* trigonal C$_{3}$N$_{3}$Sn$_{2}$Zr$_{8}$ [P-3m1]: r²SCAN width of the energy range where the principal components of Re ε differ in sign 0.00 eV, average interband dielectric loss factor ε″ over the 800–2500 nm band 38
* triclinic C$_{18}$H$_{18}$N$_{4}$O$_{4}$ [P-1]: r2SCAN+rVV10 shifted to the HSE06 gap direct absorption onset at α = 1 μm⁻¹ 3.43 eV, calculated absorption onset relative to the band gap 0.04 eV, direct absorption onset at α = 10 μm⁻¹ 3.75 eV, coefficient of direct absorption for 589 nm light 0.00 per μm, ideal solar cell efficiency for a 0.5 μm thick absorber with direct absorption only 1.5 %
* tetragonal Ag$_{5}$Cu [P4/mmm]: r²SCAN real relative permittivity (n² − k²) at 633 nm -16, imaginary part of the dielectric function at 633 nm 1.5
* MgCo4Si6 [I-42m]: r²SCAN interband ε$_{2}$ at 3 eV 17, interband ε$_{2}$ at 5 eV 15
* orthorhombic InTe$_{3}$YZn [Pnma]: r2SCAN+rVV10 mean net atomic charge of Y from Bader analysis 1.84 e, mean net atomic charge of Zn from Bader analysis 0.48 e, mean net atomic charge of In from Bader analysis 0.60 e, mean net atomic charge of Te from Bader analysis -0.97 e
* tetragonal AgCdCuGeSe$_{4}$ [I-4]: r2SCAN+rVV10 shear modulus 18.1 GPa, E 49.5 GPa, Poisson's ratio 0.37, ρ 5.75 g/cc, bulk modulus of elasticity 61.6 GPa, universal anisotropy index A^U 0.94
* Ta2Pt9Ag [P4/mmm]: r²SCAN bare intraband plasma frequency ħω_p 3.18 eV, minimum unscreened plasma energy over polarizations 2.74 eV, solar energy absorption of an opaque layer 40 %, luminous transmittance of a 10 nm thick film 12 %, width of the energy range where the principal components of Re ε differ in sign 0.00 eV, average interband dielectric loss factor ε″ over the 800–2500 nm band 35
* tetragonal Ba$_{2}$CuO$_{6}$Os [I4/mmm]: r2SCAN+U electronic density of states N(E$_{F}$) with SO coupling 0.51 per eV per atom
* monoclinic Gd$_{3}$Lu$_{13}$O$_{24}$ [C2]: r²SCAN net spin moment 0.17 μB per atom
* tetragonal BaSn$_{2}$Zn$_{2}$ [P4/nmm]: r²SCAN volume per atom 25.6 Å^3/atom; vs experiment: volume = 24.92 Å³/atom (diffraction)
* Y8SiSe3S3 [R-3m]: r²SCAN width of the energy range where the principal components of Re ε differ in sign 0.00 eV, average interband dielectric loss factor ε″ over the 800–2500 nm band 23
* monoclinic PtSi$_{2}$Y$_{2}$ [C2/m]: r²SCAN mean-field ordering temperature 196 K, paramagnetic Curie–Weiss temperature 196 K, width of the magnon spectrum 290 meV